Simulation summary

DFT (PBE) predicts that Sn2GeSiO8 (P2/m) (+0.75% biaxial strain in the (001) plane) has a unit-cell edge length a of 4.627 Å, a cell parameter along the b axis of 3.053 Å, a unit-cell edge length c of 9.124 Å, a calculated density of 6.007 g/cm³, a mean nearest-neighbour distance of 1.904 Å and a smallest first-neighbour distance of silicon of 1.767 Å.
DFT (PBE) predicts that Fe2MnGe (No. 166) ((0001)-plane biaxial strain: -3%) (remark: doubtful) has a net magnetic moment μ of 0.00 μB/atom. In the lab, unstrained Fe2MnGe (alloy, P63/mmc) shows a saturation moment per atom of 1.275 μB (10 K, SQUID magnetometry up to 5 T).
MACE-MPA-0 (machine-learned potential) gives Ni4GeSi (Pmmn) (+1.6% uniaxial strain along [010], other dimensions held) a strain-induced change in total energy of 2.593 meV/atom and an axial stress under uniaxial loading (tensile positive) of 4.419 GPa.
DFT (r2SCAN) gives Ni2Lu2BaO7 (No. 12) a net magnetic moment μ of 0.17 μB/atom.
DFT (PBE) gives ZnMg5Se6 (No. 146) a calculated density of 3.468 g/cm³, a mean nearest-neighbour distance of 2.547 Å, a unit-cell edge length a of 7.313 Å, a unit-cell edge length c of 20.50 Å and a mean distance d_avg of the 4 nearest atoms from the Se site of 2.578 Å.
PET-OMat-S+D3(BJ) (machine-learned potential) predicts that MnRbCsH6 (No. 216) has an atomic volume of 18.3 Å3/atom.
PET-MAD-S 1.6 (machine-learned potential) predicts that CuAu-ordered InGaSb2 (P-4m2) has an elastic stiffness constant C44 of 31.63 GPa, a VRH Poisson's ratio of 0.270, an empirical Vickers hardness estimate of 3.623 GPa, a longitudinal acoustic velocity (polycrystalline average) of 3.699 km/s, a polycrystalline shear wave velocity of 2.076 km/s and a Debye characteristic temperature from elastic data of 216.8 K.
DFT (PBEsol) predicts that MgZnO2 (P3m1) has a m_e* of 0.26 m0.
PBE+D3(BJ) predicts that Zn4S3O (Cm) (+2.4% biaxial strain in the (010) plane) has a directionally averaged hole effective mass (harmonic mean) of 0.354 m0, a strain-induced change in total energy of 8.595 meV/atom and an average in-plane stress (σ_xx + σ_yy)/2 (tensile > 0) of 3.366 GPa.
DFT (PBEsol) gives Zr2BaSrO6 (No. 25) (remark: doubtful) a directionally averaged hole effective mass (harmonic mean) of 1.264 m0.
DFT (PBEsol) predicts that wurtzite silicon carbide (+1.5% biaxial strain parallel to (10-10), zero out-of-plane strain) has a mean nearest-neighbour distance of 1.895 Å, a smallest first-neighbour distance of silicon of 1.895 Å and a longest Si bond length in the first coordination shell of 1.923 Å.
DFT (PBE) predicts that Cr2VAs2I2 (C2/m) has a net magnetic moment μ of 1.29 μB/atom.
MACE-MPA-0 (machine-learned potential) predicts that AuAgI2 (R3m) has a formation enthalpy of -0.24 eV atom⁻¹.
DFT (PBE) predicts that tin (No. 221) has a highest phonon frequency at q = 0 for the cell used in the calculation of 104.3 cm⁻¹.
PET-MAD-S 1.6 (machine-learned potential) gives Cd2BaPAs (No. 99) an elastic stiffness constant C11 of 78.37 GPa, an elastic stiffness constant C12 of 14.83 GPa, an elastic stiffness constant C13 of 27.04 GPa, an elastic stiffness constant C33 of 58.39 GPa and an elastic stiffness constant C44 of -2.97 GPa.
PBE0 gives Pb2SSe (No. 166) (at 3 GPa) a calculated E_g^dir of 1.109 eV. In the lab, PbS0.5Se0.5 (alloy, Fm-3m) at ambient pressure shows a band gap of 0.33 eV (300 K).
DFT (r2SCAN) predicts that MnLa2SrO5 (No. 140) has a net magnetic moment μ of 0.00 μB/atom.
PET-MAD-S 1.6 (machine-learned potential) gives NiRuGe2 (No. 11) ((001)-plane biaxial strain: -2.4%) a strain-induced change in total energy of 12.38 meV/atom and an average in-plane stress (σ_xx + σ_yy)/2 (tensile > 0) of -5.986 GPa.
DFT (PBE) gives MnEuO2 (No. 166) ((0001)-plane biaxial strain: -1%) (remark: not the ground state) a net magnetic moment μ of 2.87 μB/atom.
DFT (PBE) gives In2CTe (No. 160) ((0001)-plane biaxial strain: +2%) an atomic volume of 26.5 Å3/atom.
PBE+D3(BJ) gives WVS2Se2 (P3m1) a formation enthalpy of -0.80 eV atom⁻¹.
DFT (PBE) predicts that BaPbSn2O6 (Amm2) (+0.5% biaxial strain in the (001) plane) has a calculated E_g^dir of 1.621 eV.
DFT-LDA predicts that VMoP2Br2 (No. 187) has an average DOS within approximately ±0.2 eV of the Fermi level of 1.296 states/eV per atom.
DFT (PBEsol) predicts that tungsten digermanide (No. 139) has an average DOS within approximately ±0.2 eV of the Fermi level of 0.281 states/eV per atom and a mean Fermi velocity ⟨v_F⟩ of 4.671 10⁵ m/s.
DFT (PBE) predicts that sphalerite-type cadmium telluride (+1.2% [110] uniaxial strain) has an atomic volume of 36.0 Å3/atom. Experimentally, unstrained CdTe (F-43m) has a volume of 34.01 Å³/atom (diffraction).
PET-MAD-S 1.6 (machine-learned potential) predicts that PbIn2O4 (Ama2) (+0.75% shear strain between [001] and [010]) has a strain-induced change in total energy of 0.021 meV/atom and a shear component of the stress tensor of 0.070 GPa.
HSE06@PBE gives Zr3Si3N8 (No. 146) ((0001)-plane biaxial strain: -4.5%) a calculated band-gap energy of 4.10 eV.
WC predicts that a two-dimensional structure of molybdenum disulfide has a CBM depth below vacuum of 4.16 eV.
DFT (r2SCAN) gives V8CN (P4/mmm) (remark: doubtful: it includes the strain energy of another functional's geometry) a formation enthalpy of -0.36 eV atom⁻¹.
HSE06@PBE predicts that α-quartz-type gallium arsenate (No. 152) (-1.6% [11-20] uniaxial strain) has a calculated E_g^dir of 5.188 eV.
DFT (PBEsol) gives titanium (No. 191) an atomic volume of 16.5 Å3/atom. In the lab, Ti (P63/mmc) shows a volume of 17.66 Å³/atom (diffraction).
DFT (r2SCAN) predicts that RhHfGe (No. 189) ((0001)-plane biaxial strain: +2.25%) has an atomic volume of 16.5 Å3/atom.